Calculated properties

Compound	Space group	System	Functional	Remark	Result	observed
MnAu	Pm-3m, no. 221	-	r²SCAN	not the ground state	magnetic moment 2.2 Bohr magnetons per atom	-
AgCuO	Cmme, no. 67	-	rSCAN	doubtful: it includes the strain energy of another functional's geometry	formation enthalpy -0.3 eV/atom	-
SnPtS₄	C2/m, no. 12	-	PBE+D3(BJ)	-	low-frequency dielectric constant 15	-
silver sulfide bromide	R3, no. 146	-	MS2	-	computed energy band gap 0.8 eV	Ag3SBr (cubic anti-perovskite, Pm-3m): band gap 0.97 eV (film, photothermal deflection spectroscopy)
GeSi3O8	C2/m	at 4 GPa	PBE+D3(BJ)	-	effective mass of electrons 0.46 m₀	-
GeZr₂SiO₈	Cmm2, no. 35	-	PBE+U	-	atomic volume 11 Å³ per atom	-
MnCoNi₂	Pmm2, no. 25	-1.5% (001) biaxial strain	PBEsol	-	atomic volume 10 Å³ per atom	-
Ga4B2N3Sb3	Cm	-	PET-MAD-S 1.6 (machine-learned potential)	-	formation enthalpy 0.1 eV/atom	-
Li₂Mn₂CoO₈	C2/m, no. 12	-2% (001) biaxial strain	PBEsol	doubtful	lattice parameter a 9.455 Å; cell length b 5.484 Å; lattice constant c 5.972 Å; density 4.047 g cm⁻³; average distance from each atom to its closest neighbor 1.843 Å; shortest O nearest-neighbour distance 1.815 Å	-
manganese sulfide	R-3m, no. 166	-	PBEsol+U	-	maximum local spin moment 4.431 μ_B	MnS (α, Fm-3m): ordered moment 5 μB (for Mn, low temperature, neutron diffraction)
nickel monosilicide	Pmmn, no. 59	-	PBE	without LO-TO splitting	highest Γ-point phonon frequency 400 cm⁻¹	NiSi (Pnma): highest zone-centre phonon 398 cm⁻¹ (film, Raman scattering at room temperature)
ordered Cd₀.₅Hg₀.₅Se	P-4m2, no. 115	-	r²SCAN	-	atomic volume 29 Å³ per atom	-
tellurium	Pm-3m, no. 221	-1.5% (110) biaxial strain	PBE	-	near-Fermi-level density of states (DOS, window half-width ≈ 0.2 eV) 0.574 states/eV per atom; average in-plane stress (tensile positive) -1.067 GPa	-
Lu₂CdS₄	Fd-3m, no. 227	-0.8% (001) biaxial strain	HSE06@PBE	-	computed energy band gap 2.1 eV	unstrained Lu2CdS4 (Fd-3m): band gap 2.5 eV (powder, 300 K, optical)
EuFe₂PAs	I4mm, no. 107	-2.4% [100] uniaxial strain	PBE	-	lattice constant c 10.92 Å; density 7.631 g cm⁻³; average distance from each atom to its closest neighbor 2.394 Å; shortest Eu nearest-neighbour distance 3.131 Å; maximum first-shell Eu–neighbour separation r_max 3.898 Å; average strain perpendicular to the loading direction 1.135 %	-
Sc2TaNbO8	P2	-	SevenNet-0 (machine-learned potential)	-	lowest zone-center optical phonon frequency (negative if imaginary) 107.8 cm⁻¹	-
NbW₂MoSe₈	Pmm2, no. 25	-2.4% [001] uniaxial strain	PBE+D3(BJ)	-	atomic volume 20 Å³ per atom	-
TaNb2VN4	R3m	at 3 GPa	PBE	-	lattice parameter a 3.077 Å; lattice constant c 29.94 Å; density 9.614 g cm⁻³; average distance from each atom to its closest neighbor 2.153 Å; shortest V nearest-neighbour distance 2.069 Å; maximum first-shell V–neighbour separation r_max 2.152 Å	-
alpha-W2C	P-3m1	-	r²SCAN	-	near-Fermi-level density of states (DOS, window half-width ≈ 0.2 eV) 0.452 states/eV per atom; average band velocity magnitude at EF 7.110 10⁵ m/s	-
BST50	Pm, no. 6	at 4 GPa	PBE0	-	computed energy band gap 4.2 eV	Ba0.5Sr0.5TiO3 (alloy, Pm-3m): optical gap 3.2 eV (film, spin-coated at 8000 rpm on Si(100), annealed 850 C, reflectance Tauc plot)
double perovskite Ba₂ScNbO₆	Fm-3m, no. 225	-	PBE	-	atomic volume 14 Å³ per atom	-
ordered AlP₀.₅As₀.₅	R3m, no. 160	+1.2% (0001) biaxial strain	PET-OMat-S+D3(BJ) (machine-learned potential)	-	strain energy 3.375 meV atom⁻¹; average in-plane stress (tensile positive) 2.043 GPa	-
Ti4AlN3	P63/mmc	-1% biaxial strain in the (0001) plane	PBEsol	-	atomic volume 11 Å³ per atom	unstrained Ti4AlN3 (P63/mmc): volume 11.33 Å³/atom (diffraction)
Tl3F2Br	P-6m2	-	GLLB-SC	-	harmonic average of the effective mass of holes over crystal directions 0.529 m₀	-
La₂CdPb	Amm2, no. 38	-	WC	-	average band velocity magnitude at EF 1.813 10⁵ m/s	-
InAlPAs	R3m, no. 160	-	GFN1-xTB (tight binding)	without LO-TO splitting	highest Γ-point phonon frequency 386 cm⁻¹	-
cubic barium zirconate	-	P4mm before relaxation	MACE-MPA-0 (machine-learned potential)	-	atomic volume 15 Å³ per atom	volume 14.73 Å³/atom (diffraction)
silver(II) fluoride	P4₂/mnm, no. 136	-	r²SCAN+D4	doubtful: it includes the strain energy of another functional's geometry	ΔE (vs. Pbca phase) 22.80 meV atom⁻¹	-
CrFeSTe	P3m1, no. 156	-	SevenNet-l3i5 (machine-learned potential)	doubtful: it relaxed to a cell whose proportions differ from the given one's by over 8%	bulk modulus 52 GPa	-
TaTiSe₄	P-6m2, no. 187	-	PBE+D3(BJ)	-	near-Fermi-level density of states (DOS, window half-width ≈ 0.2 eV) 0.590 states/eV per atom	-
PbCd₅S₂Se₄	Cm, no. 8	+1.5% [010] uniaxial strain	PBEsol	-	strain energy 0.708 meV atom⁻¹; uniaxial tensile stress (negative in compression) 0.585 GPa	-
CaZn₃O₄	Amm2, no. 38	-1% (010) biaxial strain	rigid-ion Morse (force field)	-	strain energy 1.576 meV atom⁻¹; average in-plane stress (tensile positive) -1.853 GPa	-